compound & space group & system & method & calculated VBM–CBM gap [eV] & lab value \\
\hline
La$_{3}$YLu$_{2}$O$_{9}$ & P3m1 & - & PBE0 & 6.1 & - \\
SO$_{2}$Cl$_{2}$ & Fdd2 & at 1 gigapascals & LDA & 4.1 & - \\
ZnAl$_{4}$Sb$_{4}$Te & R3m & - & HSE06 & 1.8 & - \\
BaRuO$_{3}$ & P2$_{1}$/m & fixed SrRuO$_{3}$ cell & HSEsol & 1.5 & - \\
CsIrF$_{6}$ & R$\bar{3}$m & - & WC & 0.0 & - \\
Sr2CuO3 & Immm & +3% biaxial strain in the (100) plane & BLYP & 0.0 & unstrained Sr2CuO3 (single-chain cuprate, Immm): band gap 1.5 eV \\
CsLiWO$_{4}$ & I$\bar{4}$ & - & HSE06 & 6.3 & - \\
CaB$_{4}$O$_{7}$ & Cmcm & +3.6% (001) biaxial strain, out-of-plane dimension fixed & mBJ & 7.9 & - \\